revM06 predicts that C5H8S3 (C2/c) has a theoretical bandgap energy of 5.04 eV.
TPSS gives Sc₄Pt₃Zn (P4/mmm) a theoretical bandgap energy of 0.00 eV.
DFT-HSE06 gives CaRuC (P4/nmm) (at 4.5 GPa) a theoretical bandgap energy of 0.00 eV.
PBEsol+U predicts that ScCuV₂O₇ (C2) has a theoretical bandgap energy of 1.65 eV.
DFT-PBEsol predicts that ReWCr₁₀ (P1̄) ((001) in-plane biaxial strain of +2%) has a theoretical bandgap energy of 0.00 eV.
DFT-r2SCAN gives K₂ZrTiO₆ (Cm) a theoretical bandgap energy of 2.61 eV.
r2SCAN+D3(BJ) gives Mo₂ReS₄Se₂ (Cm) ((001) in-plane biaxial strain of -0.75%) a theoretical bandgap energy of 0.00 eV.
DFT-HSE06 gives NpCuSbO (P4/nmm) (shear strain of +3.6% between the [110] and [001] directions) a theoretical bandgap energy of 0.00 eV.
rev-vdW-DF2 gives Ge₂BiSbTe₆ (Cm) a theoretical bandgap energy of 0.00 eV.
WC predicts that NaLiZnS2 (P3m1) (+1.5% biaxial strain in the (0001) plane) has a theoretical bandgap energy of 1.62 eV. In experiments on unstrained NaLiZnS2 (alloy, P-3m1), the band gap is 3.41 eV (UV-Vis transmission).
mTASK predicts that TaSTe (F4̄3m) has a theoretical bandgap energy of 0.00 eV.
GW (G₀W₀@r2SCAN) gives InGaAlN₃ (Pmm2) (Pmm2 configuration, 60% heteroatomic pairs) a theoretical bandgap energy of 2.22 eV.